{"formula": "monoclinic AgCu5Sn2", "sg": "Pm, #6", "case": "(100) biaxial strain, ε = +1%", "xc": "MACE-MPA-0 (machine-learned potential)", "V/N [Å3/atom]": 15.4}
{"formula": "GaSe", "case": "sheet, +1.5% uniaxial strain along a shortest lattice vector, other dimensions held", "xc": "PBEsol", "calculated smallest direct gap [eV]": 2.032}
{"formula": "wurtzite GaN", "sg": "P63mc", "case": "+1.5% biaxial strain in the (0001) plane, other dimensions held", "xc": "r2SCAN+D3(BJ)-ATM", "remark": "without LO-TO splitting", "highest optical phonon frequency at Γ [cm⁻¹]": 682, "measured": "unstrained GaN (P63mc): highest zone-centre phonon 692 cm⁻¹ (300 K, inelastic x-ray scattering)"}
{"formula": "Li3Hg2SbO6", "sg": "C2/m", "xc": "LDA", "V/N [Å3/atom]": 11.3}
{"formula": "trigonal Bi4GeTe7", "sg": "P-3m1, #164", "case": "(0001)-plane biaxial strain: +3%, cell clamped out of plane", "xc": "HSE03", "calculated smallest direct gap [eV]": 0.620, "measured": "unstrained Bi4GeTe7 (P-3m1): band gap 0.22 eV (0 K)"}
{"formula": "In3Al2GaSe4Te2", "case": "sheet, +3% uniaxial strain along a shortest lattice vector", "xc": "PBE0@PBE", "ionization energy [eV]": 6.44}
{"formula": "tetragonal Ge5Si4Sn", "sg": "I-4m2, #119", "case": "uniaxial strain ∥ [001]: -1%", "xc": "PBEsol", "lattice constant a [Å]": 4.006, "cell parameter along the c axis [Å]": 27.97, "calculated density [g cm⁻³]": 4.397, "mean NN distance [Å]": 2.426, "smallest first-neighbour distance of germanium [Å]": 2.403, "longest Ge–neighbour distance in the first coordination sphere [Å]": 2.577}
{"formula": "8H-SZn", "case": "(10-10) biaxial strain, ε = -0.5%", "xc": "PBE", "conduction-band effective mass [m_0]": 0.17, "measured": "unstrained SZn (phase not stated): electron mass 0.28 m_e (300 K)"}
{"formula": "rhombohedral AgTe2V", "sg": "R-3m, #166", "xc": "PET-OMat-S (machine-learned potential)", "remark": "not the ground state", "V/N [Å3/atom]": 24.2}
{"formula": "21R-CSi", "case": "uniaxial strain ∥ [0001]: -0.75%", "xc": "Vashishta (force field)", "elastic strain energy [meV per atom]": 0.599, "σ (uniaxial, tension positive) [GPa]": -2.427}
{"formula": "monoclinic GePbSn4Te6", "sg": "C2/m, #12", "xc": "r²SCAN", "lattice constant a [Å]": 23.19, "lattice constant b [Å]": 4.478, "cell parameter along the c axis [Å]": 7.795, "calculated density [g cm⁻³]": 6.612, "mean NN distance [Å]": 3.114, "conventional-cell β [°]": 109.4}
{"formula": "monoclinic AgAu2O4V", "sg": "C2/c, #15", "xc": "PBE+U", "magnetic moment [μB/atom]": 0.00}
{"formula": "orthorhombic Ge2NbTi", "sg": "Cmmm, #65", "case": "strained +2.4% in shear between [010] and [001]", "xc": "PET-OMat-S (machine-learned potential)", "elastic strain energy [meV per atom]": 0.653, "τ [GPa]": 0.467}
{"formula": "NaCl-type SSn", "xc": "PBEsol", "calculated density [g cm⁻³]": 5.281, "mean NN distance [Å]": 2.873, "lattice constant a [Å]": 5.745, "average of the 6 shortest interatomic distances from the Sn site [Å]": 2.873, "measured": "a = 5.8 Å (NaCl type, 298 K); SSn (Pnma): density 5.08 g/cm³ (288 to 298 K)"}
{"formula": "half-Heusler PdMnSb", "sg": "F-43m", "xc": "WC", "magnetic moment [μB/atom]": 1.35, "measured": "saturation moment per atom 1.32 μB (C1b)"}
{"formula": "LaCeAl2Sn2", "sg": "P-6m2", "xc": "PET-OMat-S (machine-learned potential)", "remark": "without LO-TO splitting", "highest optical phonon frequency at Γ [cm⁻¹]": 307}
{"formula": "orthorhombic Sb4Se3Te3", "sg": "Pmn21, #31", "case": "(010) biaxial strain, ε = -0.5%", "xc": "LDA", "reciprocal of the direction-averaged inverse hole effective mass [m_0]": 0.735}
{"formula": "Al2SSe", "case": "freestanding sheet", "xc": "PET-MAD-S 1.6+D3(BJ) (machine-learned potential)", "lowest optical-branch frequency at the BZ center (negative for an imaginary mode) [cm⁻¹]": 72.00}
{"formula": "orthorhombic CuPd5Sn2", "sg": "Pmm2, #25", "xc": "PBEsol", "V/N [Å3/atom]": 15.4}
{"formula": "alpha-quartz O2Si", "xc": "vdW-DF", "V/N [Å3/atom]": 12.6, "measured": "volume 12.55 Å³/atom (diffraction)"}
{"formula": "MgZnGe2O4", "sg": "Pm", "case": "Pm order with 42% unlike pairs", "xc": "r²SCAN", "relative energy taking the Pm atomic ordering with 50% unlike-species pairs as zero [meV per atom]": -101.5}
{"formula": "rhombohedral AlO3Y", "sg": "R32, #155", "case": "(0001)-plane biaxial strain: +2%, cell clamped out of plane", "xc": "r²SCAN", "mean NN distance [Å]": 2.034, "smallest first-neighbour distance of yttrium [Å]": 2.173, "longest Y–neighbour distance in the first coordination sphere [Å]": 2.427}
{"formula": "trigonal S7SeSn4", "sg": "P3m1, #156", "xc": "SevenNet-l3i5+D3(BJ) (machine-learned potential)", "ΔE_f [eV/atom]": -0.51}
{"formula": "Bi2Se2Te", "case": "freestanding sheet, both in-plane lattice constants changed by +2%", "xc": "MACE-MPA-0+D3(BJ) (machine-learned potential)", "elastic strain energy [meV per atom]": 5.498, "mean in-plane stress (σ_xx + σ_yy)/2 (negative in compression) [N/m]": 1.380}
{"formula": "rhombohedral Hf2N7Zr5", "sg": "R-3m, #166", "xc": "LDA", "calculated VBM–CBM gap [eV]": 0.00}
{"formula": "tetragonal CoNiRu", "sg": "I4mm, #107", "xc": "PET-OMat-S (machine-learned potential)", "lowest optical-branch frequency at the BZ center (negative for an imaginary mode) [cm⁻¹]": 165.2}
{"formula": "rhombohedral BiSSbTe2", "sg": "R3m, #160", "case": "(0001) biaxial strain, ε = +1%", "xc": "PET-MAD-S 1.6+D3(BJ) (machine-learned potential)", "V/N [Å3/atom]": 30.8}
{"formula": "R-phase BiFeO3", "case": "under an applied pressure of 6 GPa", "xc": "HSE06", "calculated VBM–CBM gap [eV]": 3.22}
{"formula": "monoclinic NiPdPt2Si4", "sg": "Pm, #6", "xc": "BLYP", "average DOS within approximately ±0.2 eV of the Fermi level [states/eV per atom]": 0.306}
{"formula": "Bi2SSeTe", "sg": "R3m", "xc": "PBE+D3(BJ)", "V/N [Å3/atom]": 28.9}
{"formula": "tetragonal AgIn", "sg": "P4mm, #99", "case": "relaxed from Cmm2", "xc": "PBE", "remark": "doubtful", "average DOS within approximately ±0.2 eV of the Fermi level [states/eV per atom]": 0.359}
{"formula": "trigonal Al3CoNiRh", "sg": "P3m1, #156", "case": "same cell size and shape as IrRhNiAl3", "xc": "PBEsol", "mean NN distance [Å]": 2.526, "average of the 14 shortest interatomic distances from the Co site [Å]": 2.723}